| Compound | Space group | System | Theory | Remark | Result | experimental value |
|---|---|---|---|---|---|---|
| AlGa6Sb7 | P1 | neutral gallium-on-antimony antisite defect (GaSb) (site 2 of 7), 28-site supercell, all Δμ = 0 relative to the elemental phases | PBEsol | - | defect formation enthalpy ΔHf 1.21 eV | - |
| chalcopyrite zinc tin arsenide | - | cadmium atom occupying a zinc lattice site (CdZn), 1 out of 8 | B3PW91 | - | calculated maximum gap around the Fermi energy 0.797 eV; calculated HOMO-LUMO gap 0.797 eV | undoped ZnSnAs2 (I-42d): band gap 0.7 eV |
| RbKCl2 | Fm-3m | - | HSE06 | - | formation energy per atom -1.99 eV per atom | - |
| NbW2MoS8 | Imm2 | Ga substituting for W, 1 in 4 | r2SCAN+SOC | - | electronic density of states near the Fermi level (within about 0.4 eV) 0.455 states/eV per atom | - |
| AuZr4As(101) surface | P4/mcc | 4.2 Å slab | LDA | doubtful: it includes the strain energy of another functional's geometry | surface energy per unit area 1.90 J/m^2 | - |
| Y2NiAl8 | P4/mmm | neutral Ni-on-Al antisite (site 3 of 3), 33-atom cell, from the pure elements | PBEsol | - | defect formation enthalpy ΔHf 0.30 eV | - |
| La5As4Bi | R-3m | - | PET-OMat-S (machine-learned potential) | - | bulk modulus B 59 GPa | - |
| Ir4SbAs3S4 | R3 | - | PBEsol | - | atomic volume 16.6 Å3/atom | - |
| AgNa4I5(11-20) surface | R-3m | 8.9 Å slab | r2SCAN | - | surface energy per unit area 0.21 J/m^2 | - |
| PdPt2Co | R-3m | - | PET-OMat-S (machine-learned potential) | - | bulk modulus B 198 GPa | - |
| VMo2S3Se3 | Cm | 2D sheet, 2-layer | SCAN+rVV10 | doubtful | electron work function 5.64 eV | - |
| NiRe2O8 | P-3m1 | sheet, 2 layers | rVV10 | - | CBM depth below vacuum 6.13 eV | - |
| PtGeTe | Pca2_1 | - | r2SCAN+rVV10 | doubtful: it includes the strain energy of another functional's geometry | formation energy per atom -0.50 eV per atom | - |
| Rh6Fe2B(111) surface | Fm-3m | 13.4 Å slab | PBEsol | - | electron work function 5.24 eV | - |
| potassium cesium antimonide (CsK2Sb) | Fm-3m | (110) facet, 6.0 Å slab | r2SCAN | - | ionization potential (IP) 2.03 eV | CsK2Sb (Fm-3m): ionisation energy 2.1 eV (film) |
| GaAuSc | P-6m2 | neutral gold-on-scandium antisite defect (AuSc) (site 2 of 2), 36-site supercell, all Δμ = 0 relative to the elemental phases | rev-vdW-DF2 | doubtful: it includes the strain energy of another functional's geometry | defect formation enthalpy ΔHf 2.09 eV | - |